{"compound": "PtGe2O6", "space_group": "P42/mnm", "method": "HSE06 hybrid DFT", "computed bandgap [eV]": 3.40}
{"compound": "ZrTiFeNiSb2", "space_group": "No. 24", "method": "r2SCAN+rVV10", "computed bandgap [eV]": 0.68}
{"compound": "Al2VO4(PO4)", "space_group": "C2", "method": "GW (G₀W₀@r2SCAN)", "computed bandgap [eV]": 7.24}
{"compound": "Pt3CuAg5", "space_group": "No. 63", "method": "r2SCAN+rVV10", "computed bandgap [eV]": 0.00}
{"compound": "BeAlVO4", "space_group": "No. 62", "method": "HSE06 hybrid DFT", "computed bandgap [eV]": 2.69}
{"compound": "GaAsS4", "space_group": "No. 82", "method": "DD-r2SCANH with spin-orbit coupling", "computed bandgap [eV]": 3.14}
{"compound": "Ru3O3F8", "space_group": "No. 124", "method": "HSE06 hybrid DFT", "computed bandgap [eV]": 1.92}
{"compound": "Si3SbBr", "space_group": "No. 156", "method": "HSE06 hybrid DFT", "computed bandgap [eV]": 1.47}
{"compound": "Rb4SrLa2HfO8", "space_group": "No. 64", "method": "HSE06 hybrid DFT", "computed bandgap [eV]": 4.69}
{"compound": "Ag7MnO12", "space_group": "No. 216", "method": "r2SCAN meta-GGA", "computed bandgap [eV]": 0.00}
{"compound": "MgNb2O6", "space_group": "P-31m", "experiment": "MgNb2O6 (Pbcn): optical gap 4.2 eV (single crystal, 15 K, optical absorption edge)", "method": "HSE06 hybrid DFT", "computed bandgap [eV]": 4.77}
{"compound": "Mg4PoSe3", "space_group": "No. 160", "method": "HSE06 hybrid DFT", "computed bandgap [eV]": 1.55}